Benchmark for ErPdTl (P-62m)

### Volume
| source | value | notes |
|---|---|---|
| DFT (r2SCAN) | 21.5 Å³/atom | calculated |
| DFT-PBE | 22.2 Å³/atom | calculated |
| expt. | 21.24 Å³/atom | diffraction |